Simulation summary

crystal, symmetry, system, method, remark, result, observed
F₂HP, P2₁2₁2₁, "+2% biaxial strain in the (001) plane, other dimensions held", r2SCAN+D3(BJ), -, mean distance to the closest neighbouring atom 1.508 Å; shortest F–neighbor distance in the first coordination shell 1.600 Å; longest F bond length in the first coordination shell 1.609 Å, -
BGa₂N₄Y, Pm, -, SevenNet-l3i5 (machine-learned potential), without LO-TO splitting, top zone-centre optical mode 1020 1/cm, -
CoAl7, Pmmm, -, DFT-PBEsol, -, atomic volume 14.7 Å^3/atom, -
CuAu2In3, P3m1, -, DFT (LDA), -, calculated energy gap 0.00 eV, -
CaIn₇Lu₂Ni₂, R3̄m, -, DFT-PBE, -, enthalpy of formation -0.22 eV atom⁻¹, -
AgF₂, -, sheet, DFT-PBEsol, -, cell parameter along the b axis 5.907 Å; mean distance to the closest neighbouring atom 2.073 Å; thickness between the outermost atoms 1.807 Å, -
Ta4WZrC6, P3m1, -, DFT-PBEsol, -, density of states within about 0.4 eV of the Fermi energy 0.322 states/eV per atom, -
MnNbPb, P6̄2m, -, DFT-PBE, -, density of states within about 0.2 eV of the Fermi energy 0.738 states/eV per atom; degree of spin polarisation around E_F 3.92 %; maximum local spin moment 3.522 μ_B, -
Cd3HgO4, Pm-3m, -, DFT-PBE, -, ρ 8.904 g/cm^3; mean distance to the closest neighbouring atom 2.412 Å; a 4.824 Å; average of the 6 shortest interatomic distances from the Hg site 2.412 Å, -
K₂NbS₆V, P4/m, at 6 GPa, DFT-PBEsol, -, density of states within about 0.2 eV of the Fermi energy 0.393 states/eV per atom, -
BiInS₆Sb₂, R3m, at 2 GPa, HSE03, -, calculated energy gap 0.64 eV, -
Co3InSnS2, R-3m, -, DFT-PBEsol, -, enthalpy of formation -0.46 eV atom⁻¹, -
Mo₂S₃Se, Pmn2₁, -1.5% biaxial strain in the (010) plane, PBE+D3(BJ), -, atomic volume 17.5 Å^3/atom, -
O₆Si₂Zr, C222, at 2 GPa, DFT-PBEsol, -, calculated energy gap 5.08 eV, -
Al₂Br₉Ga, P3̄m1, -, revPBE+D3(BJ), doubtful, density of states within about 0.4 eV of the Fermi energy 0.354 states/eV per atom, -
C₅Sn₆, C2/m, -, MACE-MPA-0 (machine-learned potential), -, atomic volume 15.2 Å^3/atom, -
Ge₂Pb₂ScTa, C2, -, DFT-PBEsol, -, density of states within about 0.2 eV of the Fermi energy 0.460 states/eV per atom, -
Mo2Se3Te, P3m1, "+2.4% biaxial strain in the (0001) plane, other dimensions held", HSE06@PBE, -, "calculated direct gap E_g,dir 1.421 eV", "Mo2Se3Te (alloy, P63/mmc): optical gap 1.42 eV (1 layer, photoluminescence peak)"
AlBIn₆N₂P₆, Imm2, +0.75% uniaxial strain along [010], DFT-PBE, -, atomic volume 20.9 Å^3/atom, -
C₂N₃Nb₅, R3̄m, -1% biaxial strain in the (10-10) plane, DFT-PBE, -, atomic volume 10.9 Å^3/atom, -
Cd₂MgS₄Zn, P3m1, P3m1 order with 30% unlike pairs, WC, -, calculated energy gap 1.62 eV, -
Zn3InAlO6, R3m, -1% biaxial strain in the (0001) plane, DFT-r2SCAN, -, out-of-plane strain normal to (0001) 0.829 %, -
InNi₂Sn, Fm3̄m, -, DFT-PBEsol, -, density of states within about 0.2 eV of the Fermi energy 0.317 states/eV per atom; average v_F 8.284 10⁵ m/s, -
Br₂Zr, -, sheet, DFT-r2SCAN, -, mean distance to the closest neighbouring atom 2.763 Å; thickness between the outermost atoms 4.098 Å; a 3.489 Å; cell parameter along the b axis 6.485 Å; average of the 3 shortest interatomic distances from the Br site 2.793 Å, -
Hg₃Ni₄Sn₃, P2/m, -0.75% biaxial strain in the (001) plane, PET-OMat-S (machine-learned potential), -, atomic volume 18.2 Å^3/atom, -
Sb₂SeTe₂, -, sheet, PBE+D3(BJ)+SOC, doubtful, electron affinity 4.81 eV, -
H₂KLiTe₂, Pm, -0.8% uniaxial strain along [001], DFT-PBE, -, average electron effective mass 0.54 m₀, -
GeO₆SiTi, P2, -1.2% uniaxial strain along [001], mBJ, -, "calculated direct gap E_g,dir 5.193 eV", -
SSb₂SeTe, R3m, +1.5% biaxial strain in the (0001) plane, DFT (LDA), -, harmonic average of the effective mass of holes over crystal directions 0.190 m₀, -
BaO₃Ti, Amm2, "+3% uniaxial strain along [010], other dimensions held", HSEsol, -, "calculated direct gap E_g,dir 4.462 eV", "unstrained BaO3Ti (P4mm): smallest direct gap 3.05 eV (298 K, optical absorption)"
AlAuSe₂, Pmn2₁, -1.2% uniaxial strain along [100], PBE+D3(BJ), -, atomic volume 23.3 Å^3/atom, -
Al₂GaSb₃, I4̄m2, -, PET-OMAD-S (machine-learned potential), -, elastic constant C44 36.85 GPa, -